## Fe4GeSi3 [R3], +3% biaxial strain in the (0001) plane
DFT (PBEsol) results
lattice parameter along the a axis: 6.466 Å
c lattice constant: 7.622 Å
density ρ: 6.865 g/cc
average nearest-neighbor distance: 2.294 Å
minimum distance from Ge to its nearest neighbors: 2.290 Å
longest Ge–X distance (X = first-shell neighbor): 2.838 Å

## IrCo [P63/mmc], +3.6% biaxial strain in the (0001) plane
rSCAN results
remark: not the ground state
magnetization M: 1.4 μ_B/atom

## yttrium monoaluminate (YAlO₃) [R32, No. 155], (0001)-plane biaxial strain: -2%
MACE-MPA-0 (machine-learned potential) results
volume: 11 Å^3/atom
measured: unstrained YAlO3 (P63/mmc): volume = 12.34 Å³/atom (diffraction)

## Sc4Te2Se [R-3m], -1% biaxial strain in the (0001) plane
PET-OMAD-S (machine-learned potential) results
volume: 23 Å^3/atom

## RbFeS₂O₈ [P-3m1, No. 164]
PBE+U results
maximum local spin moment: 4.370 μ_B

## Al-Cu compound AlCu [Cmmm, No. 65]
DFT (PBEsol) results
volume: 13 Å^3/atom
measured: AlCu (C2/m): volume = 14.03 Å³/atom (diffraction)

## strontium lead zirconium oxide SrPbZr₂O₆ [Pmm2, No. 25], under biaxial strain of +1.6% in the (010) plane, other dimensions fixed
DFT-LDA results
remark: doubtful
hole conductivity effective mass (directional harmonic mean): 1.849 m0

## potassium lanthanum titanium oxide KLaTi₂O₆ [Pmm2, No. 25]
hybrid DFT (HSE06) results
calculated band-gap energy: 3.6 eV